Computed values

Na₂CuF₄ [P2₁/c], (100) in-plane biaxial strain of +1.5% / PBE+D3 (remark: doubtful) / hole effective mass (harmonic mean over directions): 9.076 m_e
Ba₂MnFeO₆ [P4/mmm], -2.4% [100] uniaxial strain / PET-OMat-S (machine-learned potential) / E_strain: 3.834 meV/atom / applied uniaxial stress (σ > 0 for tension): -3.986 GPa
ZrMoSe4 [P-6m2], at 6 GPa / rev-vdW-DF2 / a-axis lattice constant: 3.410 Å / cell length c: 12.16 Å / crystal density: 6.820 g/cm^3 / mean nearest-neighbour distance: 2.593 Å / ⟨d⟩ from the Zr site to its 6 NNs: 2.637 Å
PtHg₂ [P4/mmm], +1.5% [110] uniaxial strain / vdW-DF2 / electronic DOS in a window of about ±0.2 eV centered on the Fermi energy: 0.307 states/eV per atom / ⟨v_F⟩: 9.932 10⁵ m/s / E_strain: 0.613 meV/atom / applied uniaxial stress (σ > 0 for tension): 0.420 GPa
PbSnBr₂I₂ [Pm], (001) in-plane biaxial strain of +2.4% / HSE06@PBE / theoretical E_g: 2.38 eV
CrMoO₆ [Amm2], with the lattice vectors of WMoO₆ / PBE (remark: doubtful) / electronic DOS in a window of about ±0.2 eV centered on the Fermi energy: 0.163 states/eV per atom
Cs₂RbGe₃I₉ [P-3m1] / PBE / theoretical E_g: 0.62 eV
HfZrSnSiO₈ [Pmmm], under +2.25% shear between [010] and [100] / PBEsol / E_strain: 2.470 meV/atom / shear stress σ_s: 3.078 GPa
cubic K₂ReBr₆ [Fm-3m], (111) in-plane biaxial strain of -2% / MACE-MPA-0 (machine-learned potential) (remark: not the ground state) / atomic volume: 33.3 A^3/atom [lab value: unstrained K2ReBr6 (Fm-3m): volume 31.65 Å³/atom (diffraction)]
ZnSiO₃ [Cm], (001) in-plane biaxial strain of +2% / PBE+D4 / theoretical E_g: 1.02 eV
Ag / PBEsol / electronic DOS in a window of about ±0.2 eV centered on the Fermi energy: 0.263 states/eV per atom / ⟨v_F⟩: 14.19 10⁵ m/s / arithmetic mean of the Voigt and Reuss shear moduli: 35.40 GPa / Hill Young's modulus E_H: 96.59 GPa / elastic stiffness coefficient c11: 143.9 GPa / elastic stiffness coefficient c12: 106.2 GPa [lab value: shear modulus 28 GPa (fcc), Young's modulus 80 GPa (fcc, 293 K), C11 124 GPa (A1, single crystal, 298 K, adiabatic), C12 93 GPa (single crystal, 300 K)]
BeAl [P-6m2], at 4 GPa / PBE / electronic DOS in a window of about ±0.2 eV centered on the Fermi energy: 0.392 states/eV per atom / ⟨v_F⟩: 11.50 10⁵ m/s